Simulation summary

compound  space group  case  functional  result  measured
Mg3Cu3As4  P-43m  -  DFT (LDA)  near-Fermi-level density of states (DOS, window half-width ≈ 0.2 eV) 0.444 states/eV per atom  -
CdCu2S3SeTi  No. 1  -  DFT (PBEsol)  CBM effective mass 0.72 m_e  -
L1₂-ordered AgPt3  -  +0.5% [110] uniaxial strain  DFT (r2SCAN)  cell volume per atom 15.7 A^3/atom  unstrained AgPt3 (Pm-3m): volume = 14.83 Å³/atom (diffraction)
B2InP3  No. 176  -  r²SCAN+rVV10  near-Fermi-level density of states (DOS, window half-width ≈ 0.4 eV) 0.148 states/eV per atom  -